Calculated properties

Task: estimate the r²SCAN+U result for alpha-CoV2O6.
Answer: bulk modulus 60 GPa

Q: What does r²SCAN+rVV10 give for C10H5BrO3 [P-1]?
A: The bulk modulus is 15 GPa.

Task: estimate the r²SCAN result for Zr2AlSi3 [Amm2].
Answer: bulk modulus 126 GPa

Q: What does r²SCAN give for Ti2RhSi2 [P4/mbm, #127]?
A: The bulk modulus is 182 GPa.

Q: What does r²SCAN give for Fe2Pd6Au [C2/m, #12]?
A: The bulk modulus is 179 GPa.

Task: estimate the r²SCAN+U result for K2Mn(SeO3)2 [R-3m, #166].
Answer: bulk modulus 54 GPa

Q: What does r²SCAN give for SrIr2 [Fd-3m, #227]?
A: The bulk modulus is 160 GPa.
Experiment gives it a bulk modulus of 148.7 GPa (cubic Laves phase C15 (MgCu2 type)).

Task: estimate the r²SCAN result for Y5Mg4Ga [P4/mmm, #123].
Answer: bulk modulus 48 GPa